kilchoanite (Ca3Si2O7): theory against experiment

Density: experiment: 2.99 g/cm³ (kilchoanite, orthorhombic, natural mineral); 2.992 g/cm³ (kilchoanite) | calculated: DFT (r2SCAN) 3 g/cm³
Volume: experiment: 13.35 Å³/atom (diffraction) | calculated: DFT (r2SCAN) 13.31 Å³/atom